| Crystal | Space group | Case | Method | Volume per atom [Å^3/atom] | lab value |
|---|---|---|---|---|---|
| β-molybdenum digermanide | - | - | SCAN | 14.8 | MoGe2 (Pnma): volume = 15.65 Å³/atom (diffraction) |
| alpha-stannous sulfide | Pnma | at 4.5 GPa | vdW-DF3-opt1 | 22.0 | SnS (Pnma) at ambient pressure: volume = 24.19 Å³/atom (diffraction) |
| ZrNH | F-43m | - | B1WC | 10.2 | - |
| IrSrGe2 | R-3m | - | optB86b-vdW+U | 21.2 | - |
| potassium tellurate(VI) | I-42m | - | DFT (PBEsol) | 26.1 | K2TeO4 (Pnma): volume = 18.52 Å³/atom (diffraction) |
| Hg3MgSeTe3 | R3m | +1.6% (0001) biaxial strain | HISS | 33.5 | - |
| Ba2GaAl | R3m | +3% biaxial strain in the (0001) plane | DFT (PBEsol) | 40.4 | - |
| SnAgRh2 | Fm-3m | - | hybrid DFT (HSE06) | 15.7 | - |